Computed values

Compound & Symmetry & System & Method & Remark & Result & lab value \\
\hline
orthorhombic KBa$_2$BiO$_5$ & No. 71 & -1.5% biaxial strain in the (010) plane & DFT-PBEsol & - & E(ε) − E(0) 4.550 meV per atom; direction-averaged in-plane stress σ$_{ip}$ (positive for tension) -2.656 GPa & - \\
rhombohedral MgLa$_2$FeSe$_6$ & No. 148 & - & DFT-PBEsol & - & calculated density 6.143 g/cm^3; average nearest-neighbor distance 2.540 Å; unit-cell edge length a 7.265 Å; c-axis length 14.76 Å; mean bond length between the Se site and its 2 nearest neighbours 2.524 Å & - \\
rhombohedral Zr$_2$W$_3$Cr & No. 166 & - & LAK & doubtful: it includes the strain energy of another functional's geometry & formation enthalpy 0.0 eV/atom & - \\
hexagonal PuNi$_5$ & No. 191 & - & DFT-PBEsol & - & net magnetization 0.5 μB per atom & - \\
CaLaGdCu6 & P6/mmm & - & DFT-HSE06 & doubtful: it includes the strain energy of another functional's geometry & formation enthalpy -0.1 eV/atom & - \\
tetragonal LiMnAs & No. 129 & - & DFT-r2SCAN & not the ground state; doubtful: it relaxed to a cell whose proportions differ from the given one's by over 8% & formation enthalpy -0.6 eV/atom & - \\
monoclinic BaTi$_2$AlO$_6$ & No. 8 & - & SevenNet-l3i5 (machine-learned potential) & - & volume per atom 11 A^3/atom & - \\
tetragonal MgAg$_2$SiSe$_4$ & No. 121 & - & DFT-HSE06 & - & volume per atom 25 A^3/atom & - \\
trigonal Sn$_3$Zn$_3$Se$_5$Te & No. 156 & - & DFT-HSE06 & - & volume per atom 31 A^3/atom & - \\
monoclinic LiCdI$_3$ & No. 12 & - & HSE06+D3 & - & volume per atom 38 A^3/atom & - \\
ZnGeAs2 & P-4m2 & - & DFT-r2SCAN & - & volume per atom 23 A^3/atom & ZnGeAs2 (I-42d): volume = 22.40 Å³/atom (diffraction) \\
Na3LaAs2 & P-3m1 & - & DFT-PBEsol & - & formation enthalpy -0.7 eV/atom & - \\
tetragonal AgIn$_2$PSe$_2$ & No. 119 & - & DFT-r2SCAN & - & volume per atom 27 A^3/atom & - \\
ReSnTeS2Se & Cm & +3% biaxial strain in the (010) plane, other dimensions held & HISS & - & electronic density of states near the Fermi level (within about 0.4 eV) 0.262 states/eV per atom & - \\
Ag2Te2S & C2/m & - & DFT-r2SCAN & - & formation enthalpy 0.0 eV/atom & - \\
orthorhombic C$_8$H$_4$Cr$_2$S$_8$P$_2$ & No. 64 & - & rVV10 & - & calculated E$_g$^dir 1.185 eV & - \\
monoclinic GaBiS & No. 12 & -0.5% biaxial strain in the (100) plane & r2SCAN+D3(BJ) & - & volume per atom 27 A^3/atom & - \\
tetragonal Sr$_2$Zn$_3$Ga$_4$Pb & No. 115 & +0.8% uniaxial strain along [110] & DFT-r2SCAN & - & electronic density of states near the Fermi level (within about 0.2 eV) 0.325 states/eV per atom; E(ε) − E(0) 0.202 meV per atom; σ (uniaxial, tension positive) 0.623 GPa & - \\
cubic SiC$_2$N$_4$ & No. 224 & +1% biaxial strain in the (001) plane & vdW-DF2 & - & CBM effective mass 0.82 m_0 & - \\
hexagonal FeN$_3$O$_3$Br & No. 186 & - & HSE06+D3 & doubtful & CBM effective mass 7.00 m_0 & - \\
hexagonal ZrN & No. 189 & on the lattice of ZrO & DFT-r2SCAN & - & electronic density of states near the Fermi level (within about 0.2 eV) 0.477 states/eV per atom; G$_H$ 95.06 GPa; polycrystalline Young's modulus (Hill) 250.8 GPa; single-crystal elastic constant C11 324.6 GPa; single-crystal elastic constant C12 215.1 GPa; single-crystal elastic constant C13 130.3 GPa & unstrained ZrN (Fm-3m): shear modulus = 160 GPa; unstrained ZrN (cubic, Fm-3m): Young's modulus = 500 GPa \\
monoclinic AuSb$_3$O$_6$ & No. 10 & at 5 GPa & WC & - & calculated E$_g$^dir 0.557 eV & - \\
rhombohedral Mg$_5$ZnSSe$_5$ & No. 146 & - & DFT-PBEsol & - & bulk modulus K 52 GPa & - \\
Ti3Ru2Cu & P4/mmm & - & DFT-PBEsol & - & volume per atom 14 A^3/atom & - \\